Calculated properties

Within PET-MAD-S 1.6 (machine-learned potential), B2Al3P4As in R3m, no. 160 is found to have a volume per atom of 17.4 Å3/atom.
Within PBE, ScCdInO4 in R3m (-3% biaxial strain in the (11-20) plane) is found to have a volume per atom of 14.0 Å3/atom.
Co4Hf4Si7 in I4/mmm, no. 139 ((001)-plane biaxial strain: -3%) was studied in PET-MAD-S 1.6 (machine-learned potential), where its volume per atom equals 13.0 Å3/atom.
NaZnP in P4/nmm, no. 129 (+1.5% uniaxial deformation along [001]) was studied in PBE+D3, where its volume per atom equals 18.5 Å3/atom.
Within LDA, ordered PdGe0.5Si0.5 in P21, no. 4 is found to have a volume per atom of 14.7 Å3/atom.
ordered Si0.5Ge0.5 in Pmma, no. 51 ((010)-plane biaxial strain: -1%) was studied in AM05, where its volume per atom equals 21.2 Å3/atom.
Li4TeO5 in P-1, no. 2 ((010)-plane biaxial strain: -4.5%) was studied in PBEsol, where its volume per atom equals 8.7 Å3/atom. When unstrained Li4TeO5 (P-1) is measured, the volume is 9.12 Å³/atom (diffraction).
L12 Pd3Au in Pm-3m was studied in PET-OMAD-S (machine-learned potential), where its volume per atom equals 15.1 Å3/atom.
Within SevenNet-0 (machine-learned potential), NiAs-type VS is found to have a volume per atom of 13.3 Å3/atom. In the lab, it shows a volume of 14.21 Å³/atom (diffraction).
Within LDA, B2 MgAg in Pm-3m, no. 221 (+3% uniaxial deformation along [110]) is found to have a volume per atom of 17.1 Å3/atom. Experimentally, unstrained MgAg (Pm-3m) has a volume of 16.85 Å³/atom (diffraction).
Within r2SCAN+SOC, Tl2BC2 in I4/mmm is found to have a volume per atom of 15.3 Å3/atom.
Within PBE, CdZn3S3Se in Cm, no. 8 ((001)-plane biaxial strain: -0.8%) is found to have a volume per atom of 22.2 Å3/atom.
Within PBE+D3(BJ), ordered In0.25Ga0.75Te in P3m1, no. 156 is found to have a volume per atom of 31.0 Å3/atom.
Within PBEsol, Cu4OsN4 in P-43m is found to have a volume per atom of 10.9 Å3/atom.
HgZnS2 in P3m1 (P3m1 order with 12% unlike pairs) was studied in PBEsol, where its volume per atom equals 22.2 Å3/atom.
SbNbC2 in P63mc was studied in LDA (remark: doubtful: it relaxed to a cell whose proportions differ from the given one's by over 8%), where its volume per atom equals 17.4 Å3/atom.
Within PBE, ordered ScGa0.5Al0.5 in Cmmm, no. 65 ((100)-plane biaxial strain: +2.4%) is found to have a volume per atom of 19.7 Å3/atom.
Within PBEsol, InScGaAlO6 in R3, no. 146 (-0.75% uniaxial deformation along [0001]) is found to have a volume per atom of 10.5 Å3/atom.
zinc-blende BeSe in F-43m was studied in SCAN, where its volume per atom equals 17.2 Å3/atom.
Within PBEsol, Ba3TaTi2O9 in P4/mmm, no. 123 (under 3 GPa) is found to have a volume per atom of 12.7 Å3/atom.
Within PBEsol, ordered PbSe0.5Te0.5 in P4/mmm, no. 123 is found to have a volume per atom of 30.9 Å3/atom.
Within SevenNet-0 (machine-learned potential), ordered PdGe0.125Si0.875 in Cm, no. 8 (remark: doubtful: it relaxed to a cell whose proportions differ from the given one's by over 8%) is found to have a volume per atom of 15.1 Å3/atom.
Within CHGNet 0.3.0 (machine-learned potential), delta′-Ti2N in I41/amd, no. 141 is found to have a volume per atom of 12.5 Å3/atom. Experimentally, it has a volume of 12.58 Å³/atom (diffraction).
ordered Sn0.375Si0.125Ge0.5 in P-43m, no. 215 ((001)-plane biaxial strain: +0.8%) was studied in PET-MAD-S 1.6 (machine-learned potential), where its volume per atom equals 27.1 Å3/atom.